First-principles data

[revTPSS] WMoGeSi3 [P4mm, tetragonal], +2% biaxial strain parallel to (001): electronic DOS in a window of about ±0.2 eV centered on the Fermi energy = 0.100 states/eV per atom
[DFT (LDA)] CaMgS2 [P4/mmm, tetragonal]: enthalpy of formation = -2.01 eV per atom
[DFT-PBE] ordered Sc0.75In0.25N [C2/m, monoclinic], +2.25% biaxial strain parallel to (001): lowest optical-branch frequency at the BZ center (negative for an imaginary mode) = 107.8 1/cm, mean clamped-ion dielectric constant = 9.775, orientationally averaged refractive index in the long-wavelength limit = 3.127
[DFT-PBE] elemental silver: average volume per atom = 17.8 A^3/atom; vs experiment: volume 16.87 Å³/atom (diffraction)
[SevenNet-0 (machine-learned potential)] RuTaO4 [P21/c, monoclinic]: bulk modulus = 243 GPa
[DFT-PBE] LiNiO6I [P312, trigonal]: lattice parameter a = 4.969 angstrom, c = 4.825 angstrom, crystal density = 4.644 g cm⁻³, mean nearest-neighbor separation = 1.936 angstrom
[MACE-MPA-0+D3(BJ) (machine-learned potential)] ordered Si0.75Ge0.25O2 [C2/m, monoclinic]: enthalpy of formation = -2.64 eV per atom
[DFT-PBEsol] Ga2AlN3 [P63mc, hexagonal], +2.25% shear, axes [0001] and [11-20]: static relative permittivity = 9.8
[MACE-MPA-0 (machine-learned potential)] LiZnSn2 [P-3m1, trigonal]: average volume per atom = 22.1 A^3/atom
[DFT-PBEsol] Heusler Ni2MnSn [Fm-3m]: lattice parameter a = 5.959 angstrom, crystal density = 9.133 g cm⁻³, mean nearest-neighbor separation = 2.581 angstrom, minimum first-shell distance around Sn = 2.581 angstrom, distance from tin to the furthest atom in its first coordination sphere = 2.581 angstrom; vs experiment: a = 6.052 Å
[DFT-PBE] GeBi2Te4, two-dimensional (2D) nanosheet, in-plane uniaxial ε = +0.5%, ⊥ shortest lattice translation: energy relative to the unstrained structure = 0.099 meV/atom, uniaxial stress as force per unit width (positive for tension) = 0.346 N/m
[rev-vdW-DF2] manganese bromide [C2/m, monoclinic], at p = 3 GPa: average volume per atom = 23.7 A^3/atom
[vdW-DF-cx] La2PbHfO6 [R-3, rhombohedral], at p = 8 GPa: harmonic mean of the directional hole effective masses = 0.839 mₑ
[TPSS] NaLiTa2Se6 [Cmmm, orthorhombic]: electronic DOS in a window of about ±0.2 eV centered on the Fermi energy = 0.229 states/eV per atom
[DFT-PBE] PbCaZr2O6 [P4/mmm]: average volume per atom = 14.4 A^3/atom
[DFT-PBEsol] Ge3Si [R-3m], +2% biaxial strain in the (0001) plane: energy relative to the unstrained structure = 9.028 meV/atom, avg. in-plane stress (+ = tension) = 3.274 GPa
[DFT-HSE06] ZrSSe, two-dimensional (2D) nanosheet (remark: doubtful): valence band maximum below the vacuum level = 6.21 eV
[GFN1-xTB (tight binding)] V4CN3 [Pmmm]: average volume per atom = 8.4 A^3/atom
[PBE+D3(BJ)] InVAs2Cl2 [Amm2, orthorhombic]: average volume per atom = 25.0 A^3/atom
[PBE+U] GdSeO3Cl [Pnma, orthorhombic]: lattice parameter a = 7.510 angstrom, b = 7.132 angstrom, c = 8.941 angstrom
[vdW-DF] Sc3GaO6 [R3, rhombohedral], +3% biaxial strain parallel to (11-20) (remark: doubtful): harmonic mean of the directional hole effective masses = 1.371 mₑ
[MACE-MPA-0 (machine-learned potential)] ordered Al0.75In0.25 [Pm-3m, cubic], -1.5% biaxial strain parallel to (111): average volume per atom = 18.6 A^3/atom
[GW (G0W0@PBEsol)] KLaSTe [R3m, rhombohedral]: calculated Eg (direct) = 3.244 eV
[SevenNet-0 (machine-learned potential)] Ca2Br3I [P-6m2]: second-order elastic constant C44 = 6.44 GPa, VRH Poisson's ratio = 0.388